Calculated properties

We ran PBEsol+D3(BJ) on chalcopyrite CuBS2 (+2.25% biaxial (100) strain at constant perpendicular cell length) and found that its computed lowest direct bandgap is 1.940 eV. In the lab, unstrained CuBS2 (I-42d) shows a band gap of 3.61 eV (powder, UV-Vis diffuse reflectance).
When In7AlAs8 in F-43m is calculated with HSE06 hybrid DFT, the computed lowest direct bandgap is 0.695 eV.
When ZnO ((11-20)-plane biaxial strain: +1.6%) is calculated with HSE06 hybrid DFT, the computed lowest direct bandgap is 2.240 eV. In experiments on unstrained ZnO (P63mc), the band gap is 3.4 eV (0 K).
We ran MS-B86bl on BaCaBi2O4I2 in Amm2 ((001)-plane biaxial strain: +3%) and found that its computed lowest direct bandgap is 3.232 eV.
When KNa2CuO2 in I4mm is calculated with TASK, the computed lowest direct bandgap is 3.390 eV.
When CsBrF2 in R-3m ((0001)-plane biaxial strain: +1.5%) is calculated with DFT (PBEsol), the computed lowest direct bandgap is 3.205 eV.
We ran DSH on Al4PAs2Sb in P-42m (+2.4% uniaxial strain along [110]) and found that its computed lowest direct bandgap is 1.204 eV.
We ran AM05 on KRbNa2ZrTe4 in P2 and found that its computed lowest direct bandgap is 1.846 eV.
When GaAl2P2Sb in Imm2 (constrained to the GaAl2P2As lattice) is calculated with evGW0@r2SCAN, the computed lowest direct bandgap is 1.677 eV.
We ran DSH on ScAlN2 in Pmc21 and found that its computed lowest direct bandgap is 3.627 eV.
We ran HSE06 hybrid DFT on wurtzite BN (uniaxial strain ε = -3% along [11-20]) and found that its computed lowest direct bandgap is 9.653 eV. When BN (hexagonal (h-BN), P63/mmc) is measured, the smallest direct gap is 6.45 eV (film, doped, 300 K, photocurrent excitation spectroscopy).
When Mg2ZrGeN4 in Pmn21 is calculated with DFT-LDA, the computed lowest direct bandgap is 2.915 eV.